compound, symmetry, system, experimental value, method, calculated band gap [eV]
ZrNbMo4, P-3m1, on the lattice of WNbMo4, -, HSEsol, 0.00
RuNi2AgAl4, P4/mmm, -, -, DFT (LDA), 0.00
ScAu4Al, F-43m, -, -, DFT-r2SCAN, 0.00
Mg3Pd2AuGa3, P-62m, -, -, AM05, 0.00
CdZn3Te2Se2, Amm2, -, -, DFT-PBEsol, 0.58
SrZnOTe, P6_3mc, "+1.5% biaxial strain parallel to (10-10), zero out-of-plane strain", -, DFT-HSE06, 2.72
GeGa2O4, Ama2, (010) in-plane biaxial strain of -1%, -, HSE12, 5.08
V4CN3, Cmm2, fixed Ta4CN3 cell, -, DFT-HSE06, 0.00
CaLa2TiO6, R3, fixed CaLa2HfO6 cell, -, revPBE0+SOC, 5.94
Na2HgSiS3Te, Cm, fixed Ag2HgSiS3Te cell, -, DD-RSH-CAM, 2.29
D019 Ni3Sn, -, -, "band gap 0 eV (a metal, no gap)", DFT-HSE06, 0.00
zircon-type BiVO4, -, under uniaxial strain of +0.8% in the [100] direction, -, DFT-HSE06, 3.91
Ba2Zn3Ag, R-3m, -, -, HSE03+SOC, 0.00
In3GaP2Sb2, C2, +1% biaxial strain in the (100) plane, -, evGW@r2SCAN, 0.83
cubic KTaO3, -, strained +2.4% in shear between [001] and [110], KTaO3 (Pm-3m): band gap 3.5 eV (n-type), DFT-HSE06, 3.52
SrCaO2, R-3m, -, -, mTASK, 5.48
AlB2-type ScB2, -, (0001) in-plane biaxial strain of +1.6%, "unstrained ScB2 (P6/mmm): band gap 0 eV (a metal, no gap)", DFT-PBEsol, 0.00
In3VNi2Se6, P-62m, -, -, DFT-HSE06, 0.00
Ca3W2P6, I4/mmm, -, -, DFT-HSE06, 0.00
Ca2HfZrSb4, P2/m, -, -, HSEsol, 0.00
Pd4GeSi, P4mm, fixed Ni4GeSi cell, -, DFT-HSE06, 0.00
Hf2ZrTi3N6, C2/m, -, -, HISS, 0.00
ScMoN3, Ama2, fixed YMoN3 cell, -, HSEsol, 1.47
HfTiO4, I4_1md, under uniaxial strain of +2.4% in the [001] direction, "HfTiO4 (orthorhombic, Pbcn): optical gap 3.42 eV (film, annealed, indirect allowed transition, XPS Hf:Ti 0.38:0.62, optical absorption)", LMBJ, 3.51
sphalerite (ZnS), -, -, "band gap 3.6 eV (sphalerite, at Γ)", DFT-HSE06, 3.39
MgZn3Se2Te2, Amm2, -, -, DFT-HSE06, 2.03
Li2PbGeS4, I-42m, under uniaxial strain of +1.2% in the [001] direction, unstrained Li2PbGeS4 (I-42m): band gap 2.41 eV, PBEsol+SOC, 1.45
Ti5MoAl2C4, P-3m1, -, -, DFT-r2SCAN, 0.00
CaBi2O6, P-31m, -, -, LC-ωPBE+SOC, 7.89
YCuNiP2, I-4m2, fixed CaCuNiP2 cell, -, BLYP, 0.00
MgSnO3, R-3c, -, "MgSnO3 (phase not stated): optical gap 3.38 eV (film, direct allowed, spray-deposited from 1:1 Mg:Sn solution, annealed at 500 C, Tauc plot)", GW (G0W0@PBE), 3.88
Ti3Pt3Ge2C, I-4m2, -, -, rev-vdW-DF2, 0.71